Simulation summary

| Compound | Symmetry | System | experiment | Functional | Remark | Result |
|---|---|---|---|---|---|---|
| CaAl<sub>2</sub>B<sub>2</sub>O<sub>7</sub> | R32 | - | - | DFT (r2SCAN) | - | lattice constant a 4.802 Å; lattice constant c 23.60 Å; density 2.407 g/cm³; mean distance to the nearest neighbour 1.533 Å; shortest distance from Ca to its first shell of neighbours 2.390 Å; longest distance from Ca to its first shell of neighbours 2.390 Å |
| Pd-Au-In compound PdAuIn<sub>2</sub> | P4/mmm | - | - | hybrid DFT (HSE06) | - | density of states within about 0.2 eV of the Fermi level 0.251 states/eV per atom; mean Fermi velocity 10.41 10⁵ m/s |
| Ta3Mo3Pt2 | R32 | - | - | DFT (PBEsol) | - | volume 16.1 Å³/atom |
| BaAg<sub>2</sub>Ge<sub>2</sub> (barium silver germanide) | I4/mmm | - | - | PET-OMAD-S (machine-learned potential) | without LO-TO splitting | highest zone-center phonon frequency 196 cm-1 |
| SrNiF6 | R-3m | at 12 GPa | - | hybrid DFT (HSE06) | - | lowest optical phonon at the zone centre (negative if imaginary) -90.57 cm⁻¹ |
| FeCoNi | I4mm | - | FeCoNi (alloy, Fm-3m): bulk modulus = 177 GPa (from single-crystal sound velocities) | MACE-MPA-0 (machine-learned potential) | - | bulk modulus 173 GPa |
| Sn<sub>2</sub>TiS<sub>3</sub>Se<sub>3</sub> | P3m1 | - | - | r2SCAN+rVV10 | - | volume 23.5 Å³/atom |
| white tin (tin) | - | - | resistivity = 9.9 μΩ cm (tetragonal, single crystal, in the basal plane, 293 K), resistivity = 13.3 μΩ cm (tetragonal, along c, 298 K), electron–phonon coupling constant = 0.69 (by McMillan's formula, from measured Tc with mu*=0.1 and mean phonon frequency 110 K) | DFT (PBEsol) | - | lowest optical phonon at the zone centre (negative if imaginary) 43.97 cm⁻¹; resistivity from phonons at 300 K (in the basal plane) 8.561 μΩ cm; resistivity from phonons at 300 K (along c) 13.73 μΩ cm; electron-phonon coupling constant λ 0.768; electrons' mean free path at 300 K 9.134 nm |
| Co-Pt-Mn compound Co<sub>3</sub>PtMn<sub>4</sub> | Im-3m | - | - | PBEsol+DMFT | - | largest lasting moment of a d shell in the paramagnet 3.512 μB; largest instantaneous moment of a d shell 3.678 μB |
| PbSi6C7 | R3m | - | - | PET-OMAD-S (machine-learned potential) | - | lowest optical phonon at the zone centre (negative if imaginary) 58.80 cm⁻¹; mean lattice thermal conductivity at 300 K 119.2 W/(m K); lattice thermal conductivity across the c axis at 300 K 163.1 W/(m K); lattice thermal conductivity along the c axis at 300 K 31.54 W/(m K); mean lattice thermal conductivity at 300 K with a single isotope of each element 130.3 W/(m K) |
| PbSi3Ge4 | Pm | - | - | DFT (r2SCAN) | - | density 5.124 g/cm³; mean distance to the nearest neighbour 2.430 Å; lattice constant a 5.755 Å; lattice constant b 4.046 Å; lattice constant c 8.100 Å; β of the conventional cell 90.06 ° |
| ordered Hf<sub>0.5</sub>Zr<sub>1.5</sub>Pd | P4mm | - | - | DFT (PBEsol) | - | density of states within about 0.2 eV of the Fermi level 0.657 states/eV per atom; shear modulus (Hill average) 52.76 GPa; Young's modulus (Hill average) 140.4 GPa; elastic constant C11 215.5 GPa; elastic constant C12 95.62 GPa; elastic constant C13 116.5 GPa |